DFT results

We ran PBEsol on a (11-20)-oriented surface of delafossite CuInO2 (8.3 Å thick) and found that its surface energy is 1.0 J/m².
When the (110) surface of rutile TiO2 [P42/mnm] (6.4 Å film) is calculated with r²SCAN+rVV10, the surface energy is 0.7 J/m². When TiO2 (rutile, P42/mnm) is measured, the mean surface energy is 2.2 J/m² (surface enthalpy).
When an Al dopant on a Si site (Al_Si) in CoMoSi [No. 216] (with 12.5% aluminum) is calculated with PBE, the lattice constant a is 5.556 Å, the mean distance from the doped site to its 4 nearest neighbours is 2.468 Å and the change in volume per atom is 0.556 %.
When a slab cut parallel to the (101) plane of HfO2 (with a thickness of about 9 Å) is calculated with PBEsol, the calculated band gap is 4.2 eV.
When a 2D sheet of AsGe2V [No. 160] (2-layer stack) is calculated with rev-vdW-DF2, the cleavage energy is 0.7 J/m².
We ran r2SCAN on a (100)-oriented surface of ordered Ga0.5Al0.5 [No. 12] (14.2 Å thick) (remark: doubtful: the k-mesh, or the interpolation on it, may be too coarse) and found that its density of states within about 0.2 eV of the Fermi level is 0.304 states/eV per atom.
We ran HSE06@PBE on a (11-20)-oriented surface of ordered Mg0.75Zn0.25O [No. 156] (4.9 Å thick) and found that its electron affinity is 2.9 eV.
When a (11-20)-oriented surface of MoN2Nb [No. 194] (5.8 Å thick) is calculated with PBE, the surface energy is 2.3 J/m².
When a 2D sheet of α-GeSe (3-layer stack) is calculated with rev-vdW-DF2, the calculated smallest direct gap is 0.920 eV. Experimentally, GeSe (Pnma) has a smallest direct gap of 1.52 eV (nanostructure, 4 layers, diffuse reflectance).
We ran HSEsol on the (001) surface of W2MoSi4Ge2 [C2] (13.4 Å film) and found that its calculated band gap is 0.0 eV.
When an Au dopant on a Cu site (Au_Cu) in S-phase Al2CuMg (substitution level 1/8) is calculated with PBEsol, the lattice constant a is 3.979 Å, the lattice constant b is 9.271 Å, the lattice constant c is 7.112 Å, the mean distance from the doped site to its 9 nearest neighbours is 2.667 Å and the change in volume per atom is 1.296 %.
We ran PBE on the (010) surface of SiC [Cm] (4.2 Å film) and found that its mean distance to the nearest neighbour is 1.683 Å, its distance between the film's outermost nuclei is 2.986 Å and its shortest distance between two atoms is 1.410 Å.